DFT results

compound	space group	system	observed	method	remark	result
Na3OCl	Pm-3m	-	-	PBE0	-	calculated maximum gap around the Fermi energy 4.372 eV; calculated electronic gap between occupied and empty levels 4.372 eV
Ge3Si5	P1	Ga substituting for Ge (site 1 of 3), 1 in 12	-	DFT-PBE	-	calculated maximum gap around the Fermi energy 0.531 eV; calculated electronic gap between occupied and empty levels 0.000 eV
MgHgSe₂	No. 156	-	-	DFT (r2SCAN)	-	calculated maximum gap around the Fermi energy 0.665 eV; calculated electronic gap between occupied and empty levels 0.665 eV
Na₆S₅O	No. 143	-	-	HSE06@PBE	-	calculated maximum gap around the Fermi energy 2.251 eV; calculated electronic gap between occupied and empty levels 2.251 eV
matlockite (PbFCl)	-	neutral interstitial lead, 24-atom cell	undoped PbFCl (P4/nmm): optical gap 4.59 eV (single crystal, transmission edge)	HSE06@PBE	-	calculated maximum gap around the Fermi energy 1.267 eV
InTe	-	substitutional antimony on the tellurium site in a sheet, 1 in 18	-	hybrid DFT (HSE06)	-	calculated maximum gap around the Fermi energy 1.180 eV; calculated electronic gap between occupied and empty levels 0.612 eV; total magnetic moment per cell 1 μ_B; maximum site-projected spin moment 0.256 μ_B
Ge₅SiN₈	No. 216	-	-	vdW-DF	-	calculated maximum gap around the Fermi energy 1.944 eV; calculated electronic gap between occupied and empty levels 1.944 eV
Sn₃SiO₈	No. 148	substitutional nitrogen on the oxygen site (next to 3 Sn), 1 in 16	-	HSE06@PBE	-	calculated maximum gap around the Fermi energy 2.525 eV; calculated electronic gap between occupied and empty levels 2.525 eV; total magnetic moment per cell 1 μ_B; maximum site-projected spin moment 0.286 μ_B
HfTiO₄	No. 119	neutral antisite hafnium on the titanium sublattice, under -1.6% of biaxial strain in the (001) plane, 30-atom cell	HfTiO4 (orthorhombic, Pbcn): optical gap 3.42 eV (film, as deposited, indirect allowed transition, XPS Hf:Ti 0.48:0.52, optical absorption)	DFT-PBEsol	-	calculated maximum gap around the Fermi energy 2.687 eV; calculated electronic gap between occupied and empty levels 2.687 eV
orthorhombic HgO	-	neutral oxygen monovacancy, 32-atom cell	undoped HgO (montroydite, Pnma): band gap 1.9 eV	r²SCAN+D3(BJ)	-	calculated maximum gap around the Fermi energy 1.780 eV; calculated electronic gap between occupied and empty levels 1.780 eV
CdZn5O6	P3m1	-	-	DFT-PBEsol	-	calculated maximum gap around the Fermi energy 0.237 eV; calculated electronic gap between occupied and empty levels 0.237 eV
MnS	R-3m	neutral S interstitial, 28-atom cell	-	r²SCAN+rVV10	-	calculated maximum gap around the Fermi energy 1.120 eV; calculated electronic gap between occupied and empty levels 1.120 eV
stannite Cu₂HgSiTe₄	No. 121	neutral mercury monovacancy, 32-atom cell	-	AM05	-	calculated maximum gap around the Fermi energy 0.236 eV; calculated electronic gap between occupied and empty levels 0.000 eV
MgZnO₂	No. 115	-	Mg0.5Zn0.5O (alloy): band gap 4.5 eV (film, metastable solid solution)	PBE0@PBE	-	calculated maximum gap around the Fermi energy 4.488 eV; calculated electronic gap between occupied and empty levels 4.488 eV
ScGa₃O₆	No. 164	neutral interstitial gallium, 30-atom cell	-	DFT-PBE	-	calculated maximum gap around the Fermi energy 1.679 eV; calculated electronic gap between occupied and empty levels 0.000 eV
SnSiC₂	No. 156	neutral tin monovacancy (site 1 of 3), 36-atom cell	-	hybrid DFT (HSE06)	doubtful: the moment doesn't fit the electron count, so bands are partly filled on this k-mesh	calculated maximum gap around the Fermi energy 0.371 eV; calculated electronic gap between occupied and empty levels 0.000 eV; total magnetic moment per cell 3 μ_B; maximum site-projected spin moment 0.411 μ_B